crystal	symmetry	system	method	remark	result	experiment
GaAl$_5$N$_5$P	P3m1, trigonal	-	HSE12	-	density of states N(E) averaged over approximately E$_F$ ± 0.4 eV 0.055 states/eV per atom	-
TaWMoC$_3$	R3, rhombohedral	-	DFT-PBEsol	without LO-TO splitting	ω$_{max}$(Γ) 634 cm⁻¹	-
TaV$_2$N$_3$	P6$_3$mc, hexagonal	-	MACE-MPA-0 (machine-learned potential)	doubtful: it relaxed to a cell whose proportions differ from the given one's by over 8%	elastic constant C$_{44}$ 16.58 GPa; Voigt-Reuss-Hill Poisson ratio ν$_{VRH}$ 0.470; polycrystalline longitudinal elastic wave velocity v$_l$ 5.209 km/s; polycrystalline shear wave velocity 1.237 km/s; Debye characteristic temperature from elastic data 188.3 K	-
Mg$_6$IrCu$_2$	P$\bar{3}$m1, trigonal	-	DFT-HSE06	-	volume per atom 17 Å^3/atom	-
Ge$_{13}$C	I$\bar{4}$m2, tetragonal	(001) in-plane biaxial strain of -1%	PET-OMAD-S (machine-learned potential)	-	volume per atom 21 Å^3/atom	-
Ba$_2$SnO$_4$	Pbam, orthorhombic	-	DFT-PBEsol	-	low-frequency dielectric constant 16	-
Cu2ZnSnS4	I-4	-1.5% uniaxial strain along [001]	vdW-DF-cx	-	volume per atom 20 Å^3/atom	unstrained Cu2ZnSnS4 (I-4): volume = 20.02 Å³/atom (293 K, diffraction)
Rb2TeO3	P321	+0.75% biaxial strain in the (0001) plane	DFT-HSE06	-	theoretical band gap E$_g$ 4.8 eV	-
Ga2Al3P5	Imm2	on the lattice of Ga2Al3As5	DD-r2SCANH	-	theoretical E$_g$^dir 2.618 eV	-
YInO$_3$	Cm, monoclinic	-	EV93	-	average ε$_∞$ 4.445; static refractive index n(0) averaged over directions 2.108	-
chalcopyrite CdGeP$_2$	I$\bar{4}$2d, tetragonal	-1% axial strain in the [001] direction	optB88-vdW	without LO-TO splitting	ω$_{max}$(Γ) 356 cm⁻¹	-
Mg$_3$ZnO$_4$	P4/mmm, tetragonal	-	DFT-r2SCAN	-	ΔE$_f$ -2.7 eV atom⁻¹	-
Cs$_2$Li$_3$H$_5$	C2/m, monoclinic	-	DFT-PBEsol	-	electron effective mass m* 0.80 m_0	-
CdPdAu$_6$	I4/mmm, tetragonal	at a pressure of 2 GPa	MS-B86bl	-	volume per atom 17 Å^3/atom	-
In$_2$SnSb	R3m, rhombohedral	-	DFT-PBEsol	-	lowest optical phonon frequency at Γ (imaginary shown as negative) 57.93 cm⁻¹	-
ZrTiS$_6$	Pm, monoclinic	-	DFT (LDA)	-	volume per atom 18 Å^3/atom	-
TaMoCuPt	Pmmm	on the lattice of TaMoIrPt	optB88-vdW	-	density of states N(E) averaged over approximately E$_F$ ± 0.2 eV 0.882 states/eV per atom; mean Fermi speed 3.903 10⁵ m/s	-
SrYAuSTe$_2$	Cmcm, orthorhombic	-	DFT-PBEsol	-	B$_0$ 52 GPa	-
thortveitite-type In$_2$Si$_2$O$_7$	-	-1% axial strain in the [001] direction	SOGGA	without LO-TO splitting	ω$_{max}$(Γ) 1136 cm⁻¹	unstrained In2Si2O7 (C2/m): highest zone-centre phonon = 1175 cm⁻¹ (infrared spectroscopy)
Ag4H3F	I4/mmm	-	SevenNet-0 (machine-learned potential)	doubtful: it relaxed to a cell whose proportions differ from the given one's by over 8%	volume per atom 12 Å^3/atom	-
Sc9HfZr2	Immm	-	vdW-DF-C09	doubtful: it includes the strain energy of another functional's geometry	ΔH$_{mix}$ relative to Sc$_3$Zr (I4/mmm) and Sc$_3$Hf (I4/mmm) 0.115 meV per atom	-
orthorhombic BaSi$_2$	-	+1.5% strain along the [001] axis, no transverse cell relaxation	DFT-PBEsol	doubtful	low-frequency dielectric constant 20	-
NbF4	I4/mmm	-1% uniaxial strain along [100]	vdW-DF2	-	density of states N(E) averaged over approximately E$_F$ ± 0.2 eV 0.627 states/eV per atom; ΔE vs. the undeformed cell 1.503 meV per atom; stress along the uniaxial loading direction (positive for tension) -2.639 GPa	-
SnSiO$_4$	Cmmm, orthorhombic	sheared by +4.5% between the [001] and [010] axes	rigid-ion Morse (force field)	-	ΔE vs. the undeformed cell 2.528 meV per atom; shear stress σ$_s$ 1.912 GPa	-